When calcium zirconium nitride (CaZrN2) (space group No. 166) (at a pressure of 4 GPa) is calculated with WC, the volume is 12.8 Å³/atom.

When rubidium technetium fluoride (RbTcF6) (space group No. 225) is calculated with DFT (LDA), the volume is 23.4 Å³/atom.

When BeCl2 (space group I-42d) is calculated with MS-B86bl, the volume is 23.3 Å³/atom. Measurements on BeCl2 (Ibam) find a volume of 22.58 Å³/atom (diffraction).

When K2PtP2 (space group Cmcm) is calculated with AM05, the volume is 26.4 Å³/atom.

When As1 Te2 Y3 (space group No. 164) (+1.5% (0001) biaxial strain) is calculated with r²SCAN+SOC, the volume is 28.1 Å³/atom.

We ran WC on PbSi2CGe2 (space group P3m1) and found that its volume is 20.7 Å³/atom.

We ran CHGNet 0.3.0 (machine-learned potential) on ordered Cd0.75Hg0.25SbAs (space group No. 160) (remark: doubtful: it relaxed to a cell whose proportions differ from the given one's by over 8%) and found that its volume is 27.3 Å³/atom.

We ran DFT-PBEsol on sodium thallium iron sulfide (NaTlFe2S4) (space group No. 8) (remark: not the ground state; doubtful) and found that its volume is 20.0 Å³/atom.

We ran rVV10 on Br2 S2 Ti1 (space group No. 12) and found that its volume is 24.4 Å³/atom.

We ran DFT-PBEsol on O2 Si1 (space group No. 14) (+0.75% (100) biaxial strain) and found that its volume is 15.2 Å³/atom. In the lab, unstrained O2 Si1 (P3221) shows a volume of 12.56 Å³/atom (diffraction).

When ordered Ga0.75Al0.25As0.5Sb0.5 (space group No. 160) (+2% [1-100] uniaxial strain) is calculated with DFT (LDA), the volume is 25.4 Å³/atom.

We ran hybrid DFT (HSE06) on Cl1 K1 O4 (space group No. 121) and found that its volume is 17.6 Å³/atom. As measured, Cl1 K1 O4 (Pnma) has a volume of 14.80 Å³/atom (120 K, diffraction).